Simulation summary

tetragonal Hf4CB (space group I41md) | DFT-HSE06 (remark: doubtful: it includes the strain energy of another functional's geometry) | formation energy: -0.52 eV per atom
monoclinic Bi2In2Sb2Te9 (space group C2/m) | PET-OMAD-S (machine-learned potential) (remark: doubtful: it includes the strain energy of another functional's geometry) | formation energy: -0.20 eV per atom
CaCoS2O8 (space group C2/m) | DFT-r2SCAN | formation energy: -1.93 eV per atom
Li2CoCrO4 (space group C2/m) | WC (remark: doubtful: it includes the strain energy of another functional's geometry) | formation energy: -1.93 eV per atom
NaCl-type HgO | RPA@r2SCAN (remark: doubtful: it includes the strain energy of another functional's geometry) | formation energy: -0.27 eV per atom; vs experiment: HgO (montroydite (red, orthorhombic), Pnma): formation enthalpy -90.83 kJ/mol (298.15 K)
orthorhombic AuCu3 (space group Pmm2) | OFR2 | formation energy: 0.02 eV per atom; vs experiment: AuCu3 (Pm-3m): formation enthalpy -29 kJ/mol, or -0.074 eV/atom (320 K)
YNi4Cd (space group F-43m) | DFT-HSE06 (remark: doubtful: it includes the strain energy of another functional's geometry) | formation energy: -0.30 eV per atom
delafossite CuScO2 (space group R-3m) | DFT-PBEsol | formation energy: -2.42 eV per atom
tetragonal CClN (space group P4/nmm) | DFT (LDA) | formation energy: 0.28 eV per atom
trigonal La2Cu6Ga (space group P-3m1) | MS-PBEl (remark: doubtful: it includes the strain energy of another functional's geometry) | formation energy: -0.19 eV per atom
trigonal LaPtSbO6 (space group P-31c) | DFT-PBEsol | formation energy: -1.89 eV per atom
monoclinic ordered HfTe0.75Se1.25 (space group Pm) | SevenNet-l3i5 (machine-learned potential) | formation energy: -1.08 eV per atom